Formula; Symmetry; Case; Method; Result; experiment
Ga5P3As2; Imm2; (100) surface, 7.8 Å film; r²SCAN; surface energy 0.82 J/m²; -
LaYO3; R-3; Sr substituting for Y, 1 in 6; GGA-PBEsol; "net spin moment of the cell 0.979 μB; largest spin moment on one atom 0.131 μB"; -
SrGeO3; Pm-3m; -; HSE06; "theoretical widest gap near the Fermi level 2.080 eV; theoretical gap between filled and empty levels 2.080 eV"; band gap = 2.8 eV (cubic perovskite)
ordered Hf0.875Ti0.125C; C2/m; neutral Ti_Hf center (site 1 of 4), 32-atom cell, chemical potentials of the pure elements; GGA-PBEsol; defect formation energy 0.47 eV; -
Al2HfMg; P4/mmm; Ag_Mg center, 1 out of 8; PET-OMat-S (machine-learned potential); substitution energy -0.18 eV; -
BaMn2PAs; I4mm; (100) surface, 7.6 Å film; GGA-PBEsol; work function 3.67 eV; -
SnAg2PdMg4; R-3m; neutral Sn_Mg center (14-fold site), 32-atom cell, chemical potentials of the pure elements; r²SCAN; defect formation energy 0.70 eV; -
CoPS; Pca2_1; (100) facet, 10.7-Å-thick slab; r²SCAN; theoretical smallest direct gap 0.431 eV; -